At the PBEsol level, gamma titanium monoaluminide shows a Debye temperature from elastic constants of 551.2 K. Experiment gives Fe (Im-3m) a Debye temperature of 464 K (300 K, from elastic constants). At the PBEsol level, α-elemental iron shows a Debye temperature from elastic constants of 515.2 K. According to LDA, GaInY2N4 in P2/m has a Debye temperature from elastic constants of 461.6 K. According to PBE, SiSn in Imm2, no. 44 has a Debye temperature from elastic constants of 281.5 K. According to PBE, SnSi4C5 in I-4m2, no. 119 has a Debye temperature from elastic constants of 880.2 K. At the PBE level, indium(II) sulfide in Pnnm, no. 58 shows a Debye temperature from elastic constants of 196.5 K. At the r²SCAN level, TaSiC2 in R3m shows a Debye temperature from elastic constants of 525.8 K. According to MACE-MPA-0 (machine-learned potential), In3P2As in Imm2, no. 44 has a Debye temperature from elastic constants of 256.7 K. Experiment gives Ge (diamond, Fd-3m) a Debye temperature of 370 K. At the GFN1-xTB (tight binding) level, germanium-III shows a Debye temperature from elastic constants of 310.6 K. According to vdW-DF-C09, RbTlH2 in P4/mmm, no. 123 has a Debye temperature from elastic constants of 172.6 K. According to GFN1-xTB (tight binding), Ge3C in P3m1, no. 156 has a Debye temperature from elastic constants of 310.6 K. According to PET-OMat-S (machine-learned potential), CoCdTe2 in Cm, no. 8 (remark: doubtful) has a Debye temperature from elastic constants of 160.0 K. According to PBE, Mg3CdZn2S6 in P3m1 has a Debye temperature from elastic constants of 313.3 K. According to PBE, Mg4S2SeTe in P3m1, no. 156 has a Debye temperature from elastic constants of 267.0 K. At the PBE level, Sc2InGaO6 in R3 shows a Debye temperature from elastic constants of 537.9 K. According to PBEsol, Sr2HfZrO6 in P4/m has a Debye temperature from elastic constants of 537.5 K. At the LDA level, Ga2AlSb3 in P3m1, no. 156 shows a Debye temperature from elastic constants of 275.7 K. According to PBE, Ga4P3Sb in Amm2, no. 38 has a Debye temperature from elastic constants of 355.8 K. When Ag (Fm-3m) is measured, the Debye temperature is 227 K (from the heat capacity). According to EAM (force field), hexagonal close-packed elemental silver (initial structure: hcp) has a Debye temperature from elastic constants of 241.1 K. At the PBEsol level, Al2CoRu in P4/mmm, no. 123 shows a Debye temperature from elastic constants of 577.9 K. At the r²SCAN level, TiMoN2 in P4/mmm, no. 123 shows a Debye temperature from elastic constants of 646.6 K. In the lab, Ti (P63/mmc) shows a Debye temperature of 415 K (α, A3). According to PBEsol, α-titanium has a Debye temperature from elastic constants of 401.8 K. At the PBEsol level, strontium selenite in P21/m, no. 11 shows a Debye temperature from elastic constants of 319.5 K. At the MACE-MPA-0 (machine-learned potential) level, SnGe2Si3N8 in Pm, no. 6 shows a Debye temperature from elastic constants of 590.3 K.